C2 Ga1 Nb3 [P6_3/mmc]; DFT-PBEsol; calculated band gap: 0.0 eV
Cd2 Mg1 Se5 Zn2 [Imm2]; PET-OMat-S (machine-learned potential); volume: 27 Å³ per atom
InGa2B2As5 [R3m]; r2SCAN+D3(BJ); volume: 20 Å³ per atom
Mn2 Nb3 Ta1 [Fmm2]; DFT-HSE06; volume: 17 Å³ per atom
Al2 C4 Nb3 Ti3 [P-3m1]; r2SCAN+SOC; density of states within about 0.4 eV of the Fermi level: 0.299 states/eV per atom
NdCuP2 [I-4m2]; PBEsol+SOC; density of states within about 0.2 eV of the Fermi level: 1.623 states/eV per atom; largest spin moment on one atom: 2.947 μB; largest orbital moment on one atom, in size: 2.350 μB
Cu2 Ge1 S2 Te2 Zn1 [Fmm2], under 4 GPa pressure; HISS; volume: 21 Å³ per atom
Ba2CuAg [R3m]; DFT-r2SCAN; formation energy: -0.1 eV per atom
scheelite-type scandium orthovanadate [I4_1/a]; PET-OMat-S (machine-learned potential); volume: 11 Å³ per atom; vs expt.: ScVO4 (I41/amd): volume = 11.72 Å³/atom (diffraction)
B1 Ba1 Te3 [P1]; AM05; calculated band gap: 0.8 eV
B1 Ir2 [P6_3/mmc]; r2SCAN+SOC; density of states within about 0.2 eV of the Fermi level: 0.629 states/eV per atom
Fe1 Ga1 Mn2 [P4/mmm]; MACE-MPA-0 (machine-learned potential); bulk modulus: 133 GPa
Co1 Mn4 Ni3 [Im-3m]; DFT-HSE06; density of states within about 0.4 eV of the Fermi level: 0.184 states/eV per atom; spin polarisation near the Fermi level: 13.04 %; highest zone-centre vibration of the computed cell: 289.1 cm⁻¹; largest spin moment on one atom: 3.874 μB; energy of mixing from NiMn and CoMn in the Pm-3m structure: -45.89 meV/atom
Ni2 P2 Y1 [P-3m1]; DFT (LDA); calculated band gap: 0.0 eV
Ba2 Nb1 O6 Zr1 [Fm-3m], under 4 GPa pressure; SevenNet-0 (machine-learned potential); volume: 14 Å³ per atom
B4N2PAs [P3m1], at 6 GPa; rSCAN; calculated band gap: 0.0 eV
Fe1 Ti4 [I4/m]; HSEsol (remark: without LO-TO splitting); highest zone-center phonon: 315 cm⁻¹
La1 N1 Sn1 [P4/nmm]; DFT-PBEsol (remark: without LO-TO splitting); highest zone-center phonon: 493 cm⁻¹
Ag1 As1 O4 Zn1 [I-4]; DFT-r2SCAN; volume: 15 Å³ per atom
NaCd2AlS4 [I-42m]; r2SCAN+rVV10+SOC; electron effective mass: 0.23 electron masses
Cu1 In1 Sn2 [P4/mmm]; r2SCAN+rVV10; volume: 22 Å³ per atom
Cd1 O2 Sr1 [P4/mmm]; DFT-HSE06; volume: 15 Å³ per atom
Br4 Fr2 I1 Li3 [Cm]; r2SCAN+D3(BJ)-ATM (remark: doubtful); hole mass (harmonic mean over directions): 1.317 m_e
Ba3 Hf1 O9 Sn2 [P-3m1]; optB88-vdW (remark: doubtful: it includes the strain energy of another functional's geometry); formation energy: -2.9 eV per atom